Q: What does r²SCAN give for GaMgLa (P6$_{3}$/mmc, hexagonal)?
A: The volume is 26.0 Å³ per atom.
Measurements on GaMgLa (P-62m) find a volume of 25.56 Å³/atom (diffraction).

Q: What does HSE06 give for Ni$_{6}$Sc$_{2}$B (Fm$\bar{3}$m, cubic) (uniaxial [110] strain of +2.4%)?
A: The volume is 11.8 Å³ per atom.